DFT results

* Al$_{3}$ZnSr$_{2}$(010) surface (space group Cm, monoclinic), t$_{film}$ = 11.7 Å: OFR2 (remark: doubtful: it includes the strain energy of another functional's geometry) surface energy σ 0.92 J m⁻²
* cubic TaKO$_{3}$, neutral O self-interstitial (O$_{\mathrm{i}}$), 40-site supercell, all Δμ = 0 relative to the elemental phases: DFT-HSE06 (remark: doubtful: it includes the strain energy of another functional's geometry) E$_{form}$ 2.27 eV
* Pb$_{4}$BaTe$_{4}$S (space group Immm, orthorhombic): DFT-PBEsol E$_{form}$ -0.67 eV/atom
* Al$_{3}$Ga$_{3}$InN$_{7}$ (space group R3m, rhombohedral), neutral Ga-on-Al antisite (Ga$_{\mathrm{Al}}$) (site 3 of 3), 42-site supercell, all Δμ = 0 relative to the elemental phases: N12 (remark: doubtful: it includes the strain energy of another functional's geometry) E$_{form}$ 1.39 eV
* TiHfTe$_{4}$ (space group P2/m, monoclinic), atomically thin sheet, 2-layer slab: r2SCAN+D3(BJ) average nearest-neighbor distance 2.803 Å, thickness excluding van der Waals radii 10.20 Å, mean layer spacing 6.704 Å
* Al$_{6}$CuNiPt$_{2}$ (space group P3m1, trigonal), Ge-on-Al substitution (Ge$_{\mathrm{Al}}$) (next to 3 Cu and 3 Pt), 1 in every 24 substituted: r2SCAN+SOC substitutional energy 1.52 eV
* Al$_{5}$Fe$_{3}$ (space group P4/mmm, tetragonal): DFT-r2SCAN V/N 12.2 Å3/atom
* SnBaO$_{3}$(010) surface (space group C2/c, monoclinic), t$_{film}$ = 10.4 Å: BLYP calculated min. direct gap 1.661 eV; vs experiment: bulk SnBaO3 (cubic perovskite, Pm-3m): smallest direct gap = 3.57 eV (single crystal, 300 K, STEM-EELS)
* PbCuHo (space group P6$_{3}$mc, hexagonal): DFT-r2SCAN E$_{form}$ -0.58 eV/atom
* Pd$_{2}$MnO$_{6}$ (space group P-31m, trigonal): r2SCAN+rVV10 direction-averaged hole mass m$_{h}$ (harmonic mean) 3.043 mₑ, maximum local spin moment 2.683 μ_B
* wurtzite InP (space group P63mc), Mn substituting for In, 1 in 18: PBEsol+DMFT largest long-lived d-shell local moment in the paramagnetic state 4.387 μ_B, largest unscreened (instantaneous) d-shell local moment 4.469 μ_B
* CoPd2 (space group Immm): BLYP electronic density of states near the Fermi level (within about 0.2 eV) 0.962 states/eV per atom, avg. Fermi velocity v$_{F}$ 3.182 10⁵ m/s, degree of spin polarisation around E$_{F}$ -74.94 %, maximum local spin moment 1.967 μ_B
* ScZr9In2 (space group P4/mmm), neutral Sc-on-In antisite, 24-atom cell: rSCAN electronic density of states near the Fermi level (within about 0.4 eV) 1.135 states/eV per atom
* MgCd2HgTe4 (space group Pm), Cu substituting for Mg, 1 in 4: DFT-HSE06 (remark: doubtful) substitutional energy 2.50 eV
* CrMoAs2 (space group Pmc21), (010) surface, 12.5 Å film: HSEsol (remark: doubtful: it includes the strain energy of another functional's geometry) surface energy σ 2.59 J m⁻²
* VHf$_{2}$S$_{3}$Se$_{3}$ (space group Cm, monoclinic), atomically thin sheet, 1 layer thick: DFT (LDA) (remark: doubtful: it includes the strain energy of another functional's geometry) E$_{form}$ -1.20 eV/atom